Calculated properties

With LAK, we obtain for Ca1 Cr1 O6 Y2 (R-3) (external pressure of 12 GPa) a V/N of 11.9 Å3/atom.
Calculations on InAs (Pa-3) with PET-OMAD-S (machine-learned potential) yield a V/N of 25.6 Å3/atom. Experiment gives InAs (F-43m) a volume of 27.79 Å³/atom (diffraction).
Calculations on I6 K2 Re1 (Fm-3m) with DFT-PBE (remark: not the ground state) yield a net magnetization of 0.33 μB per atom.
Calculations on Al1 Si2 Y2 (Immm) (uniaxially strained by +1.5% along [010]) with DFT-r2SCAN yield a unit cell dimension a of 4.059 Å, a lattice parameter b of 5.784 Å, a unit-cell edge length c of 8.722 Å, a mass density of 4.233 g/cm3, a nearest-neighbor distance averaged over all atoms of 2.695 Å and a distance from aluminum to the closest atom in its first coordination shell of 2.635 Å. Experimentally, Al1 Si2 Y2 (Immm) has a = 4.05, b = 5.748, c = 8.663 Å (single crystal, single-crystal X-ray diffraction, on the paper's own axes).
Calculations on In1 N6 Sc5 (C2/m) with DFT-PBEsol yield a formation energy from the elements of -1.70 eV per atom.
Calculations on Ta3Hf2C5 (C2/m) with DFT-PBE yield a mass density of 13.64 g/cm3, a nearest-neighbor distance averaged over all atoms of 2.251 Å, a unit cell dimension a of 10.14 Å, a lattice parameter b of 4.548 Å, a unit-cell edge length c of 7.164 Å and a β (conventional cell) of 135.0 degrees.
With DFT-PBE, we obtain for Hf3 O8 Sn1 (P4/mmm) a V/N of 11.1 Å3/atom.
Calculations on Co6 Ta1 Ti1 (P4/mmm) with DFT (LDA) yield a formation energy from the elements of -0.35 eV per atom.
With MACE-MPA-0 (machine-learned potential), we obtain for Ga3 P1 Sb2 (C222) a formation energy from the elements of -0.22 eV per atom.
With GFN1-xTB (tight binding), we obtain for Ge7 Si5 (P3m1) (biaxial ε_∥ = +1.5%, (10-10) plane) a ΔE vs. the undeformed cell of 4.528 meV/atom and a mean in-plane stress σ_∥ (positive = tensile) of 2.022 GPa.
Calculations on PtPdSi (F-43m) with rev-vdW-DF2 yield an average DOS within approximately ±0.2 eV of the Fermi level of 0.469 states/eV per atom and a Fermi velocity averaged over the Fermi surface of 6.240 10⁵ m/s.
With DFT (LDA), we obtain for SiGe3C4 (P-43m) (-1.5% biaxial strain in the (111) plane) a ΔE vs. the undeformed cell of 8.993 meV/atom and a mean in-plane stress σ_∥ (positive = tensile) of -8.543 GPa.
With GW (G₀W₀@PBEsol), we obtain for NiSi3P4 (I-42m) (at 2 GPa) a theoretical lowest direct bandgap of 0.784 eV.
Calculations on ordered Mg0.375Zn0.625Te (Pm) with HSE06@PBE yield a theoretical lowest direct bandgap of 2.204 eV.
With DFT-PBE, we obtain for Al2 As3 Ga3 N2 (R3m) (-2.25% strain along [0001], no Poisson relaxation) a nearest-neighbor distance averaged over all atoms of 2.178 Å, a distance from aluminum to the closest atom in its first coordination shell of 2.183 Å and a d_max from Al to its first coordination shell of 2.413 Å.
With DFT-r2SCAN, we obtain for Pb2 Se1 Sn1 Te2 (Cm) (remark: doubtful) a hole conductivity effective mass (directional harmonic mean) of 0.138 m_0.